We ran PBEsol on orthorhombic SrCaAsI [Pmm2] and found that its softest optical mode frequency at q = 0 (negative if unstable) is 28.41 cm^-1.
We ran r2SCAN on trigonal Cd4S3Te [P3m1] and found that its softest optical mode frequency at q = 0 (negative if unstable) is 24.66 cm^-1.
When diamond cubic Si [Fd-3m] is calculated with PET-OMAD-S (machine-learned potential), the volume per atom is 20.1 A^3/atom. Experiment gives it a volume of 20.02 Å³/atom (diffraction).
We ran PBE0 on monoclinic Ta2O5 (tantalum(V) oxide) [C2/m] and found that its calculated minimum direct energy gap is 5.553 eV. Experimentally, Ta2O5 (Amm2) has a band gap of 4.0 eV (powder, diffuse reflectance).
When rhombohedral GeSb2SeTe3 [R3m] (-1.2% uniaxial strain along [0001]) is calculated with PBEsol, the average transverse strain is 0.368 %.
We ran PET-OMat-S (machine-learned potential) on TaNbTiN3 [P-6m2] (+2% uniaxial strain along [11-20]) and found that its energy relative to the unstrained structure is 5.712 meV/atom and its σ_uniaxial (tensile > 0) is 8.582 GPa.
We ran PBE on tetragonal SrHfZn2 [P4/mmm] (-1% uniaxial strain along [001]) and found that its electronic density of states near the Fermi level (within about 0.2 eV) is 0.635 states/eV per atom, its energy relative to the unstrained structure is 0.476 meV/atom and its σ_uniaxial (tensile > 0) is -0.547 GPa.
When TiMo2Ni9 [R3m] (-1% uniaxial strain along [0001]) is calculated with EAM (force field), the energy relative to the unstrained structure is 0.952 meV/atom and the σ_uniaxial (tensile > 0) is -2.545 GPa.
We ran PBEsol on SrPBr [I4mm] (on the lattice of SrPCl) and found that its electronic density of states near the Fermi level (within about 0.2 eV) is 0.183 states/eV per atom and its average electron speed at the Fermi level is 2.485 10⁵ m/s.
When SiGe [Pmma] (-2.4% uniaxial strain along [001], other dimensions held) is calculated with PET-MAD-S 1.6 (machine-learned potential) (remark: without LO-TO splitting), the top zone-centre optical mode is 497 cm^-1. Experiment gives Si0.5Ge0.5 (diamond-type random alloy, Fd-3m) a highest zone-centre phonon of 490 cm⁻¹ (film, 300 K, Raman scattering).
When spinel magnesium gallium oxide (+4.5% biaxial strain in the (001) plane, other dimensions held) is calculated with GLLB-SC, the calculated minimum direct energy gap is 5.457 eV.
We ran revPBE on tetragonal SnSi3 [P-4m2] (remark: without LO-TO splitting) and found that its top zone-centre optical mode is 436 cm^-1.
When trigonal Y2GaSbN4 [P3m1] (at 3 GPa) is calculated with r²SCAN+rVV10, the electronic density of states near the Fermi level (within about 0.2 eV) is 0.107 states/eV per atom.
We ran LAK on CaCl2-type vanadium(IV) oxide and found that its electronic density of states near the Fermi level (within about 0.4 eV) is 0.428 states/eV per atom, its spin polarization near the Fermi level is 99.75 % and its maximum spin magnetic moment on a single atom is 1.122 μ_B.
We ran PBE+D3(BJ) on trigonal WMoS2Se2 [P3m1] and found that its volume per atom is 18.5 A^3/atom.
When orthorhombic Dy2Co3Sn2Si3 [Ibam] is calculated with PBE, the volume per atom is 16.9 A^3/atom.
When tetragonal Sn3HfTi2O9 [P4mm] is calculated with RPBE, the hole effective mass (harmonic mean over directions) is 0.562 m_0.
When rhombohedral Ga2O3 (gallia) [R-3] (-1.2% uniaxial strain along [0001]) is calculated with PBEsol, the calculated minimum direct energy gap is 2.963 eV. Experimentally, unstrained Ga2O3 (β, C2/m) has a smallest direct gap of 4.9 eV (ARPES).
We ran PBEsol on cubic RbKTiCl6 [F-43m] (+1% uniaxial strain along [001]) and found that its energy relative to the unstrained structure is 0.052 meV/atom and its σ_uniaxial (tensile > 0) is 0.144 GPa.
When cryolite-type Na3ScCl6 is calculated with HSE06, the calculated electronic band gap is 5.66 eV.
When hexagonal MnB2 (manganese diboride) [P6/mmm] is calculated with r2SCAN (remark: not the ground state), the electronic density of states near the Fermi level (within about 0.2 eV) is 0.409 states/eV per atom, the average electron speed at the Fermi level is 3.302 10⁵ m/s, the spin polarization near the Fermi level is 50.83 % and the maximum spin magnetic moment on a single atom is 2.973 μ_B. Experimentally, it has an ordered moment of 2.6 μB (for Mn, 77 K).
We ran PBE on trigonal NbWS2Se2 [P3m1] (remark: doubtful) and found that its electronic density of states near the Fermi level (within about 0.4 eV) is 0.372 states/eV per atom.
When rhombohedral AgLaNCl [R3m] (+3% biaxial strain in the (0001) plane) is calculated with LDA, the volume per atom is 19.6 A^3/atom.
We ran B3LYP+D3(BJ)-ATM on monoclinic HfTiO4 (hafnium titanate) [C2/m] (+4.5% biaxial strain in the (001) plane, other dimensions held) and found that its calculated electronic band gap is 5.01 eV. In the lab, HfTiO4 (orthorhombic, Pbcn) shows an optical gap of 3.42 eV (film, as deposited, indirect allowed transition, XPS Hf:Ti 0.48:0.52, optical absorption).